Computed values

- Ti2 Zn1 Zr3 [P4/mmm], on the lattice of MgZr3Ti2: DFT-PBEsol (remark: doubtful) phonon-limited in-plane resistivity ρab at room temperature 153.1 μΩ cm, 300 K lattice-scattering resistivity along c 229.8 μΩ cm, λe-ph 2.585, mean free path of electrons at room temperature 0.973 nm
- fcc copper, -2% uniaxial strain along [001]: DFT-r2SCAN phonon-limited in-plane resistivity ρab at room temperature 1.669 μΩ cm, 300 K lattice-scattering resistivity along c 1.686 μΩ cm, λe-ph 0.126, mean free path of electrons at room temperature 40.71 nm; vs expt.: unstrained Cu (Fm-3m): resistivity 1.75 μΩ cm (cold-worked), electron–phonon coupling constant 0.13 (tunnelling); unstrained Cu (fcc, Fm-3m): resistivity 1.7 μΩ cm (bulk)
- Pt1 Rh2 Sc1 [P4/mmm]: DFT-r2SCAN phonon-limited in-plane resistivity ρab at room temperature 12.03 μΩ cm, 300 K lattice-scattering resistivity along c 10.39 μΩ cm, λe-ph 0.344, mean free path of electrons at room temperature 7.301 nm
- ZrSi2 (zirconium disilicide) [P6_222]: DFT-r2SCAN phonon-limited in-plane resistivity ρab at room temperature 23.36 μΩ cm, 300 K lattice-scattering resistivity along c 32.63 μΩ cm, λe-ph 0.534, mean free path of electrons at room temperature 5.658 nm; vs expt.: ZrSi2 (Cmcm): resistivity 35 μΩ cm, resistivity 35 μΩ cm (295 K)
- Cu3 Rh1 [I4/mmm]: DFT-PBEsol phonon-limited in-plane resistivity ρab at room temperature 20.42 μΩ cm, 300 K lattice-scattering resistivity along c 32.16 μΩ cm, λe-ph 0.173, mean free path of electrons at room temperature 9.350 nm
- alpha-aluminium, -3.6% uniaxial strain along [111], other dimensions held: DFT-r2SCAN phonon-limited in-plane resistivity ρab at room temperature 1.753 μΩ cm, 300 K lattice-scattering resistivity along c 1.875 μΩ cm, λe-ph 0.323, mean free path of electrons at room temperature 32.31 nm; vs expt.: unstrained Al (Fm-3m): resistivity 2.8 μΩ cm (bulk value), resistivity 2.8 μΩ cm (293 K), electron–phonon coupling constant 0.39 (by McMillan's formula, from superconducting Tc)
- NbTaMo4 [P3m1]: DFT-r2SCAN phonon-limited in-plane resistivity ρab at room temperature 4.796 μΩ cm, 300 K lattice-scattering resistivity along c 5.866 μΩ cm, λe-ph 0.247, mean free path of electrons at room temperature 17.74 nm
- Ge1 Ni1 Pd1 [P4/nmm]: DFT-PBEsol phonon-limited in-plane resistivity ρab at room temperature 11.56 μΩ cm, 300 K lattice-scattering resistivity along c 12.45 μΩ cm, λe-ph 0.119, mean free path of electrons at room temperature 25.31 nm
- La1 Sb1 Sc1 Te1 [R3m], on the lattice of LaYSbTe: DFT-PBEsol phonon-limited in-plane resistivity ρab at room temperature 28.88 μΩ cm, 300 K lattice-scattering resistivity along c 26.51 μΩ cm, λe-ph 0.259, mean free path of electrons at room temperature 7.548 nm
- In1 Ru2 Sn1 [P4/mmm]: DFT-r2SCAN phonon-limited in-plane resistivity ρab at room temperature 6.224 μΩ cm, 300 K lattice-scattering resistivity along c 5.763 μΩ cm, λe-ph 0.185, mean free path of electrons at room temperature 21.90 nm
- Hf1 Mo1 Ta2 [P4/mmm], on the lattice of TiTa2Mo: DFT-r2SCAN phonon-limited in-plane resistivity ρab at room temperature 17.68 μΩ cm, 300 K lattice-scattering resistivity along c 26.87 μΩ cm, λe-ph 0.852, mean free path of electrons at room temperature 3.318 nm
- SrN2 [I4/mmm]: DFT-r2SCAN phonon-limited in-plane resistivity ρab at room temperature 17.59 μΩ cm, 300 K lattice-scattering resistivity along c 9.188 μΩ cm, λe-ph 0.310, mean free path of electrons at room temperature 9.354 nm